Calculated properties

Q: What does SOGGA give for ScVO3 in Pnma?
A: The highest spin moment of any atom is 1.770 μ_B.

Task: estimate the r²SCAN result for Ca₂OsBiO₆ in R-3, no. 148 (-2% equibiaxial strain in (0001)).
Answer: highest spin moment of any atom 2.140 μ_B, median photon energy hν for optical transitions 5.226 eV, strain energy 10.56 meV atom⁻¹ and direction-averaged in-plane stress σip (positive for tension) -5.940 GPa

Q: What does PBEsol give for U₃O₈ (uranous-uranic oxide) in P-31m, no. 162?
A: The highest spin moment of any atom is 0.762 μ_B and the total-energy difference E − E_Cmmm is 200.2 meV atom⁻¹.

Q: What does PBE+U give for Y₄Fe₂TiO₁₀ in I4/mmm, no. 139?
A: The highest spin moment of any atom is 4.080 μ_B.

Task: estimate the HSE06 result for Ti₃Au₂In in P4/mmm, no. 123 (P = 16 GPa) (remark: doubtful).
Answer: highest spin moment of any atom 0.794 μ_B

Task: estimate the HSE06 result for SrCuCl₄ in I4/mcm, no. 140.
Answer: highest spin moment of any atom 0.633 μ_B

Q: What does r²SCAN give for GdCdAsO in P4/nmm (-1.6% biaxial strain in the (001) plane)?
A: The highest spin moment of any atom is 6.752 μ_B, the strain energy is 5.751 meV atom⁻¹ and the direction-averaged in-plane stress σip (positive for tension) is -2.964 GPa.

Task: estimate the PBEsol result for SrCuF4 in I41/a.
Answer: highest spin moment of any atom 0.710 μ_B

Q: What does PBEsol+U give for Hg₂CrAl₃O₈ in R-3m, no. 166?
A: The highest spin moment of any atom is 2.739 μ_B.

Task: estimate the HSE06 result for NaMnO₂ (sodium manganese(III) oxide) in P-1, no. 2 (in the AgMnO₂ lattice).
Answer: highest spin moment of any atom 3.265 μ_B
As measured, unstrained NaMnO2 (P-1) has an ordered moment of 2.92 μB (for Mn, neutron powder diffraction).

Task: estimate the HSE06 result for CsCrS2O8 in P-3.
Answer: highest spin moment of any atom 2.847 μ_B

Q: What does SCAN+rVV10 give for KFeO₆I in P312, no. 149 (P = 5 GPa)?
A: The highest spin moment of any atom is 1.670 μ_B.

Q: What does TPSSh give for FeTeCl₇ in P1, no. 1?
A: The highest spin moment of any atom is 3.866 μ_B.

Q: What does rVV10+SOC give for FeOI in P2/c?
A: The highest spin moment of any atom is 3.527 μ_B and the largest magnitude of the atomic orbital moment μL is 0.055 μ_B.

Q: What does r²SCAN give for CrRuP in Pnma, no. 62 (P = 5 GPa)?
A: The highest spin moment of any atom is 3.186 μ_B and the median photon energy hν for optical transitions is 2.041 eV.

Q: What does HSE06 give for CsMnFeO₆ in P-31m, no. 162 (remark: not the ground state)?
A: The highest spin moment of any atom is 2.542 μ_B.

Task: estimate the HSE06+D3(BJ) result for VClBr₃ in Pmn2₁, no. 31 (P = 1.5 GPa).
Answer: highest spin moment of any atom 1.052 μ_B

Q: What does r²SCAN give for CsFeO₆I in P312, no. 149 (P = 5 GPa)?
A: The highest spin moment of any atom is 1.785 μ_B and the median photon energy hν for optical transitions is 5.617 eV.

Q: What does PBEsol give for FeCoC in P2/m, no. 10 (spin-parallel state)?
A: The highest spin moment of any atom is 1.282 μ_B, the N(E) within ~0.4 eV of EF is 0.981 states/eV per atom and the spin polarisation of the electronic states near the Fermi level is -35.98 %.

Task: estimate the PBEsol result for InMnGaCl₆ in P312, no. 149 (opposite spins on successive (10-11) layers).
Answer: highest spin moment of any atom 4.275 μ_B and total energy relative to the ferromagnetically initialized calculation -2.63 meV per Mn atom

Q: What does HSE06 give for Mg₃Mn₃Se₂Te₄ in P3m1, no. 156?
A: The highest spin moment of any atom is 4.525 μ_B.

Task: estimate the r2SCAN+rVV10 result for C10H14FeN4O12 in P-1 (at 2 GPa) (remark: doubtful: two programs disagree under rVV10).
Answer: highest spin moment of any atom 3.628 μ_B

Task: estimate the HSE06 result for ZrVSi2O7 in C2 (spins alternating (110) planes).
Answer: highest spin moment of any atom 2.664 μ_B

Task: estimate the rMS-RPBEl result for CuSnO₂ in C2/m, no. 12.
Answer: highest spin moment of any atom 0.584 μ_B

Task: estimate the M08-HX result for Cs₃RbRhO₄ in Cm, no. 8.
Answer: highest spin moment of any atom 1.929 μ_B

Task: estimate the LDA result for La₂FeNiO₆ in R-3, no. 148 (remark: doubtful: the cells may be in different spin or electronic states, so their differences needn't come from the stated change).
Answer: highest spin moment of any atom 2.013 μ_B

Task: estimate the r²SCAN result for PbMn2SeTe2 in P3m1 (remark: not the ground state).
Answer: highest spin moment of any atom 4.485 μ_B

Q: What does HSE06 give for USSe in Pnma (+1.5% uniaxial strain along [100], other dimensions held)?
A: The highest spin moment of any atom is 1.919 μ_B.

Q: What does PBEsol give for Hf₆MnAsP in P-6, no. 174 (ferromagnetic) (remark: doubtful)?
A: The highest spin moment of any atom is 0.767 μ_B.

Task: estimate the LDA result for NaMoTl₂F₆ in Fm-3m, no. 225.
Answer: highest spin moment of any atom 1.638 μ_B

Q: What does TM give for ZnCo₂CrO₆ in R3, no. 146 (in the ZnMn₂CrO₆ lattice)?
A: The highest spin moment of any atom is 1.986 μ_B.

Q: What does PBEsol give for LaMn₂Si₂N in Cmmm, no. 65?
A: The highest spin moment of any atom is 1.858 μ_B.